r2SCAN meta-GGA gives Mn₂FeZn (#123) (remark: doubtful: it relaxed to a cell whose proportions differ from the given one's by over 8%) a longitudinal sound velocity vl (polycrystalline) of 5.620 km s⁻¹, a polycrystalline transverse sound velocity of 3.278 km s⁻¹ and an elastic-constant Debye temperature TD of 453.2 K.

DFT (PBEsol) gives Ti₃Zn₂Cd (#65) a longitudinal sound velocity vl (polycrystalline) of 4.941 km s⁻¹, a polycrystalline transverse sound velocity of 2.454 km s⁻¹ and an elastic-constant Debye temperature TD of 326.1 K.

DFT (PBEsol) gives Rb₂K₂SeS (#31) a longitudinal sound velocity vl (polycrystalline) of 3.235 km s⁻¹, a polycrystalline transverse sound velocity of 1.773 km s⁻¹ and an elastic-constant Debye temperature TD of 183.0 K.

DFT (PBEsol) predicts that Ni₃PdO₄ (#69) has a longitudinal sound velocity vl (polycrystalline) of 6.213 km s⁻¹, a polycrystalline transverse sound velocity of 2.696 km s⁻¹ and an elastic-constant Debye temperature TD of 417.1 K.

DFT (PBEsol) predicts that LaLu₂Y₃Bi₆ (#12) has a longitudinal sound velocity vl (polycrystalline) of 3.341 km s⁻¹, a polycrystalline transverse sound velocity of 1.883 km s⁻¹ and an elastic-constant Debye temperature TD of 199.2 K.

SevenNet-0 (machine-learned potential) gives Ru4NiRh3P4 (P-43m) a longitudinal sound velocity vl (polycrystalline) of 6.014 km s⁻¹, a polycrystalline transverse sound velocity of 2.515 km s⁻¹ and an elastic-constant Debye temperature TD of 349.9 K.

DFT (PBEsol) predicts that Sr₂Mg₂CdAgSn₄ (#21) has a longitudinal sound velocity vl (polycrystalline) of 3.582 km s⁻¹, a polycrystalline transverse sound velocity of 1.874 km s⁻¹ and an elastic-constant Debye temperature TD of 209.2 K.

PET-OMAD-S (machine-learned potential) predicts that B2 ZnY (#221) has a longitudinal sound velocity vl (polycrystalline) of 4.122 km s⁻¹, a polycrystalline transverse sound velocity of 2.272 km s⁻¹ and an elastic-constant Debye temperature TD of 269.8 K. Experiment gives it a Debye temperature of 306.8 K (single crystal, from elastic constants, single-crystal elastic constants).

AM05 gives half-Heusler LiAlGe a longitudinal sound velocity vl (polycrystalline) of 6.321 km s⁻¹, a polycrystalline transverse sound velocity of 4.025 km s⁻¹ and an elastic-constant Debye temperature TD of 503.6 K.

PET-OMAD-S+D3(BJ) (machine-learned potential) gives Mg₆ZrTe₈ (#225) a longitudinal sound velocity vl (polycrystalline) of 3.997 km s⁻¹, a polycrystalline transverse sound velocity of 2.292 km s⁻¹ and an elastic-constant Debye temperature TD of 257.3 K.

DFT (PBEsol) gives TiAuAg2 (I4/mmm) a longitudinal sound velocity vl (polycrystalline) of 4.199 km s⁻¹, a polycrystalline transverse sound velocity of 1.984 km s⁻¹ and an elastic-constant Debye temperature TD of 261.6 K.

DFT (PBEsol) predicts that Zr₂MnCo₆Sn₃ (#71) has a longitudinal sound velocity vl (polycrystalline) of 5.585 km s⁻¹, a polycrystalline transverse sound velocity of 2.998 km s⁻¹ and an elastic-constant Debye temperature TD of 410.9 K.

PET-OMAD-S (machine-learned potential) gives LiIrIn₂ (#225) a longitudinal sound velocity vl (polycrystalline) of 3.883 km s⁻¹, a polycrystalline transverse sound velocity of 1.887 km s⁻¹ and an elastic-constant Debye temperature TD of 246.8 K.

SevenNet-0 (machine-learned potential) gives ordered Mg₀.₇₅Hg₀.₂₅O (#215) a longitudinal sound velocity vl (polycrystalline) of 5.477 km s⁻¹, a polycrystalline transverse sound velocity of 2.603 km s⁻¹ and an elastic-constant Debye temperature TD of 363.5 K.

HSE06 hybrid DFT predicts that Ti₃MoW₂Ge₂Si (#38) has a longitudinal sound velocity vl (polycrystalline) of 5.848 km s⁻¹, a polycrystalline transverse sound velocity of 3.115 km s⁻¹ and an elastic-constant Debye temperature TD of 417.6 K.

r2SCAN meta-GGA predicts that Ta₃AgAu₂ (#12) has a longitudinal sound velocity vl (polycrystalline) of 4.223 km s⁻¹, a polycrystalline transverse sound velocity of 2.116 km s⁻¹ and an elastic-constant Debye temperature TD of 273.4 K.

DFT (PBEsol) gives antifluorite sodium sulfide (#225) a longitudinal sound velocity vl (polycrystalline) of 5.507 km s⁻¹, a polycrystalline transverse sound velocity of 3.167 km s⁻¹ and an elastic-constant Debye temperature TD of 369.3 K.

DFT (PBEsol) predicts that Y₂Cu₂Sn (#65) has a longitudinal sound velocity vl (polycrystalline) of 4.381 km s⁻¹, a polycrystalline transverse sound velocity of 2.335 km s⁻¹ and an elastic-constant Debye temperature TD of 283.7 K.

DFT (PBEsol) gives Be₂Zn₂Se₃S (#8) a longitudinal sound velocity vl (polycrystalline) of 5.276 km s⁻¹, a polycrystalline transverse sound velocity of 2.959 km s⁻¹ and an elastic-constant Debye temperature TD of 369.5 K.

DFT (PBEsol) predicts that LiYAuIn (#216) has a longitudinal sound velocity vl (polycrystalline) of 4.107 km s⁻¹, a polycrystalline transverse sound velocity of 2.332 km s⁻¹ and an elastic-constant Debye temperature TD of 287.7 K.

PET-OMAD-S (machine-learned potential) gives LiZrIrSn (#216) a longitudinal sound velocity vl (polycrystalline) of 4.639 km s⁻¹, a polycrystalline transverse sound velocity of 2.449 km s⁻¹ and an elastic-constant Debye temperature TD of 319.8 K.

PET-OMat-S (machine-learned potential) predicts that VMnAl2 (F-43m) has a longitudinal sound velocity vl (polycrystalline) of 6.523 km s⁻¹, a polycrystalline transverse sound velocity of 3.250 km s⁻¹ and an elastic-constant Debye temperature TD of 461.6 K.

PET-MAD-S 1.6 (machine-learned potential) predicts that RaHfO3 (Pm-3m) has a longitudinal sound velocity vl (polycrystalline) of 5.094 km s⁻¹, a polycrystalline transverse sound velocity of 2.873 km s⁻¹ and an elastic-constant Debye temperature TD of 383.2 K.

PET-OMat-S (machine-learned potential) predicts that TiWMoIr (#216) has a longitudinal sound velocity vl (polycrystalline) of 5.200 km s⁻¹, a polycrystalline transverse sound velocity of 2.679 km s⁻¹ and an elastic-constant Debye temperature TD of 358.6 K.